First-principles data

When Ti$_2$CS MAX phase(11$\bar{2}$0) (6.3 Å film) is calculated with r2SCAN meta-GGA, the surface energy is 2.36 J m⁻².
We ran rSCAN on Sn2Si3C4Ge (Cm) (remark: doubtful) and found that its electronic density of states near the Fermi level (within about 0.4 eV) is 0.171 states/eV per atom.
We ran MACE-MPA-0 (machine-learned potential) on the (100) surface of ZnSnO3 (C2/m) (12.6 Å film) and found that its surface energy is 0.67 J m⁻².
When Sn2S3Se (Imm2) is calculated with HSE06 hybrid DFT, the computed widest band gap in the vicinity of the Fermi level is 1.450 eV and the computed E$_{LUMO}$ − E$_{HOMO}$ is 1.450 eV.
When a sheet of B$_2$CSe is calculated with DFT-LDA (remark: doubtful), the ionization potential (IP) is 3.96 eV.
When MgSn$_3$O$_4$ (#107) is calculated with PBEsol+D3, the volume is 16.7 Å3/atom.
We ran PET-OMat-S (machine-learned potential) on PbSi3C4 (P3m1) and found that its elastic stiffness c44 is 99.84 GPa, its Poisson's ratio (Voigt–Reuss–Hill average) is 0.200, its v$_L$ (polycrystal) is 7.566 km/s, its v$_t$ (polycrystal) is 4.633 km/s and its Debye temperature Θ$_D$ from the average sound velocity is 659.2 K.
We ran SevenNet-l3i5 (machine-learned potential) on Cd$_2$Sn$_2$Hg$_4$Te$_7$S (#139) and found that its ΔE$_f$ is -0.16 eV/atom.
When Pb substituting for Ba (site 1 of 2) in Ba3ZrRu2O9 (P63/mmc) (1 in 6) is calculated with DFT (PBE), the electronic density of states near the Fermi level (within about 0.4 eV) is 0.406 states/eV per atom, the spin polarization P close to the Fermi level is -22.11 %, the total spin moment m$_s$ of the cell is 3.675 μB and the maximum site-projected spin moment is 0.645 μB.
We ran DFT (PBEsol) on Li$_2$AgAl(110) (#216) (8.8 Å film) and found that its work function Φ is 3.96 eV.
We ran SCAN on a (0001) slab of stannic oxide (SnO$_2$) (#154) (10.6 Å film) and found that its ionization potential (IP) is 7.84 eV. Experiment gives SnO2 (P42/mnm) an ionisation energy of 7.9 eV.
When α-cobalt is calculated with AM05, the electronic density of states near the Fermi level (within about 0.2 eV) is 0.910 states/eV per atom, the spin polarization P close to the Fermi level is -65.22 % and the maximum site-projected spin moment is 1.632 μB. In experiments on it, the ordered moment is 1.71 μB (powder, for Co).
When Si$_4$Ge$_3$C (#215) is calculated with GFN1-xTB (tight binding), the volume is 19.5 Å3/atom.
When hexagonal Na3Sb (P63/mmc) is calculated with PBE+D3(BJ), the computed band gap is 0.48 eV. Experiment gives it a band gap of 1.1 eV (hexagonal, n-type photocathode).
When a sheet of ordered WS$_{1.5}$Se$_{0.5}$ (#8) (3 layers) is calculated with DFT (PBEsol) (remark: doubtful), the conduction-band effective mass is 0.52 m₀.
When AuGaPAs(11$\bar{2}$0) (#160) (5.8 Å film) is calculated with DFT (PBE), the ionization potential (IP) is 5.00 eV.
We ran DFT-LDA on antimony-site germanium (site 3 of 5) in Ga$_3$Al$_3$AsSb$_5$ (#1) (1 in 10) and found that its cell parameter a is 4.218 Å, its b lattice parameter is 7.285 Å, its cell parameter along the c axis is 11.20 Å, its average of the 4 shortest interatomic distances from the doping site is 2.432 Å and its relative variation of the volume per atom is -2.068 %.
We ran rigid-ion Morse (force field) on Ba$_2$SrZr$_3$O$_9$ (#164) and found that its shear modulus (VRH average) is 102.6 GPa, its Hill-averaged Young's modulus is 258.9 GPa, its ω$_{max}$(Γ) of the simulation cell is 929.5 1/cm, its energy relative to the composition-weighted average of BaZrO$_3$ and SrZrO$_3$ in their Pm$\bar{3}$m forms is 0.520 meV per atom, its Poisson's ratio (Voigt–Reuss–Hill average) is 0.261 and its v$_L$ (polycrystal) is 7.339 km/s.
When indium-site silicon in InGa$_2$P$_3$ (#119) (1 in 5) is calculated with r2SCAN meta-GGA, the cell parameter a is 3.928 Å, the cell parameter along the c axis is 16.75 Å, the average of the 4 shortest interatomic distances from the doping site is 2.283 Å and the relative variation of the volume per atom is -2.051 %.
We ran DFT-LDA on sodium-site calcium in NaMo$_3$Se$_3$ (#176) (1 in 4) (remark: doubtful: it includes the strain energy of another functional's geometry) and found that its ΔE$_{sub}$ is -0.86 eV.
We ran PBE+D3(BJ) on a neutral selenium monovacancy (3-fold site) in Sc$_2$Se$_2$Te (#160) (under -1% of biaxial strain in the (0001) plane, 35-atom cell) (remark: doubtful: the moment doesn't fit the electron count, so bands are partly filled on this k-mesh) and found that its total spin moment m$_s$ of the cell is 0.747 μB and its maximum site-projected spin moment is 0.112 μB.
When TiMo(010) (#65) (11.5 Å film) is calculated with WC (remark: doubtful: it includes the strain energy of another functional's geometry), the surface energy is 2.39 J m⁻².
When Bi$_3$As$_5$ (#160) is calculated with DFT (PBEsol), the volume is 26.2 Å3/atom.
We ran MACE-MPA-0 (machine-learned potential) on W$_2$MoSi$_6$(010) (#69) (15.7 Å film) and found that its surface energy is 2.22 J m⁻².